Calculated properties

We ran r2SCAN+D4 on triclinic Al5Ga3O12 [P1] and found that its highest phonon frequency at q = 0 for the cell used in the calculation is 791.8 cm-1 and its formation energy referenced to the Pbcn phases of Ga2O3 and Al2O3 is 1.608 meV per atom.
We ran HSE06 on cubic lithia [Fm-3m] (+4.5% uniaxial strain along [001]) and found that its cell volume per atom is 8.2 Å³/atom. In experiments on unstrained Li2O (Fm-3m), the volume is 8.23 Å³/atom (diffraction).
When tetragonal Sr5Se4Te [I4/m] is calculated with PET-OMat-S+D3(BJ) (machine-learned potential), the G_Hill is 27.01 GPa, the Young's modulus (Voigt–Reuss–Hill average) is 66.35 GPa, the elastic stiffness c11 is 91.11 GPa, the elastic stiffness c12 is 20.58 GPa, the elastic stiffness c13 is 10.93 GPa and the elastic stiffness c33 is 99.33 GPa.
We ran PET-MAD-S 1.6 (machine-learned potential) on Sc4Zr2ZnGaC2 [I4/mmm] and found that its G_Hill is 88.79 GPa, its Young's modulus (Voigt–Reuss–Hill average) is 213.8 GPa, its highest phonon frequency at q = 0 for the cell used in the calculation is 578.5 cm-1, its ν_VRH is 0.204, its speed of sound (longitudinal, polycrystalline) is 7.008 km s⁻¹ and its transverse elastic wave velocity in the polycrystal is 4.274 km s⁻¹.
We ran GGA-PBEsol on hexagonal La2Ni2GeSi [P-6m2] and found that its DOS near EF (about ±0.2 eV) is 1.004 states/eV per atom, its G_Hill is 29.39 GPa, its Young's modulus (Voigt–Reuss–Hill average) is 80.10 GPa, its elastic stiffness c11 is 145.4 GPa, its elastic stiffness c12 is 98.23 GPa and its elastic stiffness c13 is 67.43 GPa.
We ran HLE16 on orthorhombic HfSnO4 [Pnc2] and found that its ⟨ε∞⟩ is 4.144 and its orientationally averaged refractive index in the long-wavelength limit is 2.036.
When monoclinic BaMg2Sb2 [C2/c] is calculated with HSE06 (remark: doubtful: it includes the strain energy of another functional's geometry), the structural energy difference relative to the I4/mmm form is 55.01 meV per atom.
When orthorhombic Naples yellow [Imma] is calculated with MACE-MPA-0 (machine-learned potential) (remark: without LO-TO splitting), the highest optical phonon frequency at Γ is 714 cm-1.
When In2Al2PSb3 [P-4m2] is calculated with GAM (remark: doubtful: the gap is so narrow that the bands may be inverted), the hole effective mass (harmonic mean over directions) is 0.060 m_0.
We ran rev-vdW-DF2 on trigonal HfSn2O6 [P-31m] and found that its lowest optical phonon frequency at Γ (imaginary shown as negative) is 96.21 cm-1.
When orthorhombic YBi3O4Se2 [Amm2] (-0.5% biaxial strain in the (001) plane) is calculated with r2SCAN+rVV10, the strain energy is 0.672 meV per atom and the mean in-plane stress σ∥ (positive = tensile) is -1.169 GPa.
When trigonal Ti3SSe5 [P3m1] is calculated with optPBE-vdW, the ΔEf is -1.21 eV per atom.
We ran WC on tetragonal silver aluminium telluride [P42/m] and found that its cell volume per atom is 33.1 Å³/atom. When AgAlTe2 (I-42d) is measured, the volume is 29.31 Å³/atom (diffraction).
When monoclinic magnesium hafnate [C2/m] is calculated with r2SCAN+D3(BJ), the lowest optical phonon frequency at Γ (imaginary shown as negative) is 60.86 cm-1, the ⟨ε∞⟩ is 3.609 and the orientationally averaged refractive index in the long-wavelength limit is 1.900.
When hexagonal Nb2PtAl3 [P63/mmc] is calculated with vdW-DF-cx, the cell volume per atom is 15.6 Å³/atom.
We ran HSE06 on orthorhombic PtSi2 [Pnnm] and found that its DOS near EF (about ±0.2 eV) is 0.266 states/eV per atom.
When BaPbCl4 [P4/mmm] is calculated with SevenNet-0 (machine-learned potential), the compression modulus is 31 GPa.
When orthorhombic arsenic(III) selenide [Pnma] is calculated with r2SCAN+D3(BJ) (remark: without LO-TO splitting), the highest optical phonon frequency at Γ is 281 cm-1.
When 3R-silver gallium oxide (+3% uniaxial strain along [1-100]) is calculated with r²SCAN, the cell volume per atom is 12.2 Å³/atom. Experimentally, unstrained AgGaO2 (Pna21) has a volume of 13.59 Å³/atom (293 K, diffraction).
We ran LDA on monoclinic AlBiSe [P21/m] and found that its lowest optical phonon frequency at Γ (imaginary shown as negative) is 48.71 cm-1.
When monoclinic Ti4Se7S [Cm] is calculated with HSE06, the calculated VBM–CBM gap is 0.00 eV.
When tetragonal KBiZr2O6 [P4mm] is calculated with TPSS (remark: doubtful: it includes the strain energy of another functional's geometry), the ΔEf is -2.64 eV per atom.
We ran HISS on tetragonal V2WIn [P4/mmm] (on the lattice of Ti2WIn) and found that its calculated VBM–CBM gap is 0.00 eV.
When tetragonal LaCu2BiO2Se2 [P4mm] is calculated with LDA, the ΔEf is -1.37 eV per atom.